At the optB88-vdW level, a neutral B-on-Ni antisite (12-fold site) in Ni6BSi2 (P31m) (27-atom cell, from the pure elements) (remark: doubtful: it includes the strain energy of another functional's geometry) shows a defect formation energy of 1.48 eV. According to r2SCAN+D3(BJ), a 2D slab of Br3 In1 (#12) (layer number N = 1) has a calculated lowest direct band-gap energy E_dir of 3.621 eV. At the r2SCAN level, a substitutional Ta impurity at the Cr site (TaCr) in Au1 Cr1 Se4 (#10) (site fraction 1/4) (remark: doubtful: the moment doesn't fit the electron count, so bands are partly filled on this k-mesh) shows a cell spin magnetic moment of 2.684 μ_B and a largest local magnetic moment (spin contribution) of 2.980 μ_B. According to PET-OMAD-S (machine-learned potential), Mo1 N2 Ta1 (#3) has a Hill shear modulus of 170.4 GPa, a VRH Young's modulus of 436.2 GPa, an isotropic Poisson ratio (VRH) of 0.280, an aggregate compressional wave velocity V_P of 6.725 km s⁻¹, a transverse sound velocity v_t of the polycrystalline aggregate of 3.719 km s⁻¹ and a Θ_D (elastic) of 567.5 K. At the HSE06 level, a (100) slab of Pd1 V5 (#12) (17.7 Å thick film) (remark: doubtful: it includes the strain energy of another functional's geometry) shows a surface energy σ of 2.97 J m⁻². According to r2SCAN, a neutral Al vacancy (site 2 of 3) in TiCo6Al5 (Cmmm) (36-atom cell) has a N(E) within ~0.4 eV of E_F of 0.436 states/eV per atom. At the r2SCAN level, Ni substituting for Si in ScPd5Si (P4/mmm) (1 in 4) shows a N(E) within ~0.4 eV of E_F of 0.445 states/eV per atom, a spin polarization around the Fermi energy of -19.30 %, a cell spin magnetic moment of 1.279 μ_B and a largest local magnetic moment (spin contribution) of 1.004 μ_B. At the HISS level, the (110) surface of Ag7Cu3 (P4/mmm) (8.1 Å film) shows a workfunction of 4.09 eV. According to HISS, a (100) slab of Au1 Sn1 (#62) (4.3 Å thick film) has a calculated band gap of 0.00 eV. Experiment gives bulk Au1 Sn1 (B8_1, P63/mmc) a band gap of 0 eV (a metal, no gap). According to B3PW91, As2 Bi4 Po6 Se3 (#12) has a calculated band gap of 0.24 eV. According to HSE06, a (100) slab of Ba5 O4 (#87) (8.7 Å thick film) has a calculated band gap of 0.00 eV. At the HSE06 level, the (100) surface of BaMgY2O5 (Immm) (3.8 Å film) shows a calculated band gap of 3.72 eV. At the r2SCAN level, a (100) slab of Al1 In4 P3 Sb2 (#119) (8.6 Å thick film) shows a calculated lowest direct band-gap energy E_dir of 1.134 eV. According to PBEsol, a (11-20) slab of F6 K1 Os1 (#148) (11.3 Å thick film) has a conduction band minimum below the vacuum level of 6.10 eV. According to MACE-MPA-0 (machine-learned potential), a (101) slab of Cu1 Ga1 Zr4 (#124) (8.1 Å thick film) has a surface energy σ of 1.56 J m⁻². At the WC level, Hf substituting for Ti in Ti2GaC MAX phase (P63/mmc) (1 in 16) (remark: doubtful: it includes the strain energy of another functional's geometry) shows an energy of substitution of 0.21 eV. According to PET-OMat-S (machine-learned potential), Ge8 S2 Se1 Sn2 Te7 (#6) has a Θ_D (elastic) of 192.4 K. According to sX-LDA, ilmenite-type MgGeO3 (#148) has a calculated largest eigenvalue gap in the neighborhood of the Fermi level of 5.735 eV and a calculated gap between the highest occupied and lowest unoccupied levels of 5.735 eV. In experiments on MgGeO3 (Pbca), the optical gap is 5.68 eV (polycrystal, 295 K, diffuse reflectance). According to LDA, a 2D slab of S7 Sn4 Te1 (#156) (2-layer) has a calculated lowest direct band-gap energy E_dir of 0.548 eV. According to EAM (force field), a (11-20) slab of Pd1 Pt1 (#187) (12.2 Å thick film) has a surface energy σ of 2.20 J m⁻². At the HSE06 level, the (100) surface of MnNiCu2 (I-4m2) (5.4 Å film) shows a largest local magnetic moment (spin contribution) of 4.402 μ_B. According to PBEsol, Ga substituting for Hg in MgCd2HgTe4 (I-42m) (1 in 4) (remark: doubtful) has an energy of substitution of 0.29 eV. According to PBEsol, a neutral Cu vacancy (next to 4 Cu, 2 Ge and 6 Zn) in Cu6Zn5Ge (P2/m) (24-atom cell, from the pure elements) has a defect formation energy of 0.49 eV. According to LDA, a neutral As vacancy defect (VAs) (next to 3 Al and 1 In) in Al3 As2 In1 P2 (#156) (72-atom supercell) (remark: doubtful: the moment doesn't fit the electron count, so bands are partly filled on this k-mesh) has a cell spin magnetic moment of 0.742 μ_B and a largest local magnetic moment (spin contribution) of 0.160 μ_B.